Computed values

## monoclinic hafnia, Ba_Hf–F_O complex
HSE06 hybrid DFT results
remark: the host may rearrange around Ba_Hf–F_O(+2); a lower state of Ba_Hf–F_O(+2) may be missing; the host may rearrange around Ba_Hf(+1); a lower state of Ba_Hf(+1) may be missing
E_bind (positive if bound) for Fermi level at the host's own trapped hole's level: 0.44 eV

## Ba4SrAu3 [Cc], (100) surface, ending in half a plane of Ba over Au and, on the other side, ending in half a plane of Ba over Sr
r2SCAN meta-GGA results
average surface formation energy: 0.43 J/m2
mean direction-averaged surface stress (tensile positive): 0.1 N/m

## Cs2GaLi3O4 [Ibam, No. 72], (011) face, terminated by Li over O, from the bulk band edges
r2SCAN meta-GGA results
ionization potential (IP): 3.53 eV

## Ba2ZrS4 [I4/mmm], (110) surface, ending in half a plane of S over Ba2ZrS2, from the bulk band edges
HSE06 hybrid DFT results
ionization potential (IP): 6.15 eV

## I6Na2Te [R-3, No. 148]
r²SCAN+rVV10 results
Te–I nearest-neighbor distance: 2.97 angstrom
Na–I nearest-neighbor distance: 3.17 angstrom

## Cu4SnP10 [R3m], Cu vacancy, site 9b at 0.16 0.84 0.21
HSE06 hybrid DFT results
transition level ε(0/-1) measured from the VBM: 0.02 eV
transition level ε(0/-1) measured down from the CBM: 1.02 eV

## L12 Pt3Ti [Pm-3m, No. 221], (100) face, terminated by TiPt over 2 Pt
r2SCAN meta-GGA results
workfunction: 4.91 eV
experimental value: Pt3Ti (Pm-3m): work function 5.02 eV (single crystal, (111) face, ultraviolet photoelectron spectroscopy)

## Al6F21NaRb2 [C2, No. 5], V_F, site 4c at 0.14 0.72 0.12
r²SCAN with HSE06 band edges results
remark: By its imaginary polar vibration the perfect crystal would distort at 0 K, and these numbers are for the undistorted form
transition level ε(+1/0) measured from the VBM: 7.29 eV
transition level ε(+1/0) measured down from the CBM: 2.28 eV
transition level ε(0/-1) measured from the VBM: 8.39 eV
transition level ε(0/-1) measured down from the CBM: 1.17 eV

## AgBi6S9 [C2/m, No. 12], V_S^{×}, site 4i at 0.28 0 0.62, S-rich
r²SCAN+rVV10 results
remark: ends as Bi on S's site beside a vacancy of Bi
formation energy without structural relaxation: 2.21 eV
net moment change: 0.0 μ_B

## sulvanite-type copper vanadium selenide, v_Se
HSE06 hybrid DFT results
remark: further charges may be stable
transition level ε(+1/0) measured from the VBM: 0.72 eV
transition level ε(+1/0) measured down from the CBM: 1.01 eV

## Ba2LaO6Ta [P21/c, No. 14], H_i
HSE06 hybrid DFT results
transition level ε(+1/-1) measured from the VBM: 3.89 eV
transition level ε(+1/-1) measured down from the CBM: 1.20 eV

## CaFe2O4-type strontium scandate, Li_Sr
r²SCAN with HSE06 band edges results
300 K emission peak width (FWHM) for capture of a CBM electron by the 0 charge state: 0.64 eV

## CaZn2Al2 [I4/mmm], (101) surface, ending in half a plane of Ca over Al
r2SCAN meta-GGA results
surface formation energy: 1.24 J/m2

## Ba2O3Zn [C2/c, No. 15], (10-1) face, terminated by BaZn over BaO2
r2SCAN meta-GGA results
surface formation energy: 0.63 J/m2

## GeO2 (germania) [P3121, No. 152], Li_i migration, α-quartz, singly positive
HSE06 hybrid DFT results
migration energy barrier along the [0 0 1] direction: 0.19 eV

## Fe7N2Sn [P4/mmm, No. 123], (101) face, terminated by Fe2N over 2 Fe
r2SCAN meta-GGA results
workfunction: 4.07 eV

## Cs2SO4 (caesium sulfate) [Pnma, No. 62], H_i
r²SCAN with HSE06 band edges results
transition level ε(+1/-1) measured from the VBM: 4.04 eV
transition level ε(+1/-1) measured down from the CBM: 2.98 eV

## S4SbTi [P2/m, No. 10]
r²SCAN+rVV10 results
energy of exfoliation: 17.7 meV Å⁻²
energy per atom required to isolate a layer from the bulk: 66 meV atom⁻¹
N(EF) of the monolayer: 0.40 per eV per atom
work function of the layer: 5.93 eV
overall nucleus-to-nucleus thickness of the 2D sheet: 2.90 angstrom

## orthorhombic zinc silicon nitride, (Si_Zn + Zn_Si) defect complex, charge: 0
r2SCAN meta-GGA results
energy required to interchange two atoms on nearby lattice sites: 2.95 eV

## Al2GaN3 [Cc, No. 9], O_N, site 4a at 0.37 0.41 0.12, in the growth that favours it most
r²SCAN with HSE06 band edges results
remark: further charges may be stable
defect formation energy of the +1 charge state for EF at the valence band edge: -2.02 eV
defect formation energy of the -1 charge state for EF at the valence band edge: 6.74 eV

## CuGaO3SSr2 [P4/nmm, No. 129], La_Sr, site 2c at 0.25 0.25 0.18, in the growth that favours it most
r²SCAN with HSE06 band edges results
formation energy with the Fermi level at midgap: 0.88 eV

## Hg2SSe [P3m1, No. 156], (10-10) face, terminated by HgSe over HgS and, on the other side, terminated by HgS over HgSe
r²SCAN+rVV10 results
average surface formation energy: 0.29 J/m2
mean direction-averaged surface stress (tensile positive): 0.1 N/m

## AgInSe3Zn [Cm, No. 8], Al_Zn
HSE06 hybrid DFT results
transition level ε(+1/0) measured from the VBM: 0.94 eV
transition level ε(+1/0) measured down from the CBM: 0.01 eV

## BaO3Sr2 [Immm, No. 71], (001) face, terminated by half a plane of BaO over Sr, from the bulk band edges
r2SCAN meta-GGA results
CBM depth below vacuum: 0.34 eV